DFT results

With MACE-MPA-0 (machine-learned potential), we obtain for Hf2PtZn intermetallic [P4mm, no. 99] an atomic volume of 18.1 A^3/atom. With LDA, we obtain for manganese nickel phosphide (MnNiP) [Pnma, no. 62] an atomic volume of 10.5 A^3/atom. Experimentally, HgS (F-43m) has a volume of 25.05 Å³/atom (diffraction). Calculations on wurtzite HgS [P63mc] with PBEsol yield an atomic volume of 26.0 A^3/atom. With PBE, we obtain for SrGaGeH [P3m1, no. 156] an atomic volume of 19.8 A^3/atom. With PBE+U, we obtain for silver nickel hafnium fluoride (AgNiHfF7) [Cmcm, no. 63] an atomic volume of 14.0 A^3/atom. In the lab, Co (Fm-3m) shows a volume of 11.13 Å³/atom (diffraction). Calculations on Co [Im-3m] with LDA yield an atomic volume of 10.2 A^3/atom. In the lab, Pb2BiVO6 (Pc) at ambient pressure shows a volume of 16.36 Å³/atom (diffraction). Calculations on lead bismuth vanadium oxide (Pb2BiVO6) [P4/mmm, no. 123] (P = 3 GPa) with SevenNet-0 (machine-learned potential) (remark: not the ground state) yield an atomic volume of 14.2 A^3/atom. With PBEsol, we obtain for ordered Ge0.7Si0.3 [R3m, no. 160] (-1.5% isotropic strain within the (0001) plane) an atomic volume of 21.5 A^3/atom.